I2KO6Rb [Pm, no. 6]; GGA-PBEsol; lowest Γ-point phonon frequency excluding acoustic modes (imaginary reported as negative): -37.88 cm-1
rhombohedral potassium niobate [R3m, no. 160], under +4.5% shear between [11-20] and [1-100]; mBEEF; calculated bandgap: 3.19 eV
molybdenum trioxide [R-3c, no. 167]; GGA-PBEsol; mean atomic volume: 13.0 Å3/atom; vs experiment: MoO3 (Pnma): volume = 12.68 Å³/atom (diffraction)
AgPbRhS4 [Imma, no. 74]; evGW0@r2SCAN; calculated bandgap: 0.61 eV